{"formula": "tetragonal Ta₂VC₃", "sg": "P4/nmm", "xc": "HSE06 hybrid DFT", "atomic volume [Å^3/atom]": 10.4}
{"formula": "monoclinic Y₃LuGa₃B", "sg": "Cm", "xc": "MACE-MPA-0 (machine-learned potential)", "atomic volume [Å^3/atom]": 22.0}
{"formula": "monoclinic CdZn₃Se₂Te₂", "sg": "Cm", "case": "(001) in-plane biaxial strain of +2.4%", "xc": "HSE06 hybrid DFT", "atomic volume [Å^3/atom]": 28.2}
{"formula": "tetragonal K₂LiOCl", "sg": "P4/mmm", "xc": "MS0", "atomic volume [Å^3/atom]": 21.2}
{"formula": "trigonal BaSbAsO₆", "sg": "P312", "case": "P = 8 GPa", "xc": "r2SCAN meta-GGA", "atomic volume [Å^3/atom]": 13.7}
{"formula": "PbTe", "sg": "P63/mmc", "case": "-1.2% biaxial strain in the (11-20) plane", "experiment": "unstrained PbTe (Fm-3m): volume = 33.60 Å³/atom (diffraction)", "xc": "rev-vdW-DF2", "atomic volume [Å^3/atom]": 36.2}
{"formula": "tetragonal MgYPtGe₂", "sg": "I4̄m2", "xc": "LDA+U", "atomic volume [Å^3/atom]": 17.9}
{"formula": "rhombohedral Sc₂SnSe", "sg": "R3̄m", "xc": "r2SCAN meta-GGA", "remark": "doubtful: it relaxed to a cell whose proportions differ from the given one's by over 8%", "atomic volume [Å^3/atom]": 23.0}
{"formula": "ReB2-type ruthenium diboride", "sg": "P6₃/mmc", "case": "under uniaxial strain of +1% in the [0001] direction", "experiment": "unstrained RuB2 (Pmmn): volume = 8.97 Å³/atom (diffraction)", "xc": "r2SCAN-L", "atomic volume [Å^3/atom]": 9.0}
{"formula": "rhombohedral barium orthovanadate (Ba₃V₂O₈)", "sg": "R3̄m", "case": "(0001) in-plane biaxial strain of -1%", "experiment": "unstrained Ba3V2O8 (R-3m): volume = 15.70 Å³/atom (diffraction)", "xc": "TM", "atomic volume [Å^3/atom]": 15.5}
{"formula": "monoclinic FrRbSeS₃", "sg": "Cm", "xc": "DFT (PBEsol)", "atomic volume [Å^3/atom]": 30.5}
{"formula": "orthorhombic NbMo", "sg": "Imma", "xc": "AM05", "atomic volume [Å^3/atom]": 16.4}
{"formula": "monoclinic FeC₂N₂SeS", "sg": "Cm", "xc": "vdW-DF2", "remark": "not the ground state; doubtful: the cell isn't fully relaxed", "atomic volume [Å^3/atom]": 18.5}
{"formula": "CoNi2Ge3", "sg": "P4/mmm", "xc": "HSE06 hybrid DFT", "atomic volume [Å^3/atom]": 12.5}
{"formula": "tetragonal SrCaW₂O₈", "sg": "I4̄", "xc": "MACE-MPA-0+D3(BJ) (machine-learned potential)", "atomic volume [Å^3/atom]": 14.2}
{"formula": "monoclinic Pd₇PtB₄", "sg": "Cm", "xc": "MACE-MPA-0 (machine-learned potential)", "atomic volume [Å^3/atom]": 13.1}
{"formula": "Mg3BN3", "sg": "P4/mmm", "case": "+1.5% biaxial strain in the (001) plane", "experiment": "unstrained Mg3BN3 (P63/mmc): volume = 12.46 Å³/atom (diffraction)", "xc": "DFT (PBEsol)", "atomic volume [Å^3/atom]": 10.9}
{"formula": "In4PAs2Sb", "sg": "R3m", "xc": "DFT (PBEsol)", "atomic volume [Å^3/atom]": 29.0}
{"formula": "Sr2Cd2SiGe", "sg": "P4mm", "xc": "PET-MAD-S 1.6 (machine-learned potential)", "atomic volume [Å^3/atom]": 25.8}
{"formula": "chalcopyrite zinc silicon diarsenide", "case": "P = 1.5 GPa", "xc": "r2SCAN meta-GGA", "atomic volume [Å^3/atom]": 21.1}
{"formula": "rhombohedral Cd₆HgTe₇", "sg": "R3m", "xc": "PET-OMat-S (machine-learned potential)", "atomic volume [Å^3/atom]": 36.5}
{"formula": "monoclinic TiWGeSi₃", "sg": "C2", "xc": "PET-OMat-S (machine-learned potential)", "atomic volume [Å^3/atom]": 14.3}
{"formula": "zincblende aluminium antimonide", "case": "(111) in-plane biaxial strain of +2%", "experiment": "unstrained AlSb (F-43m): volume = 28.86 Å³/atom (diffraction)", "xc": "DFT (PBEsol)", "atomic volume [Å^3/atom]": 30.0}
{"formula": "Ta3W2Cu", "sg": "P4/mmm", "xc": "DFT (PBEsol)", "atomic volume [Å^3/atom]": 16.0}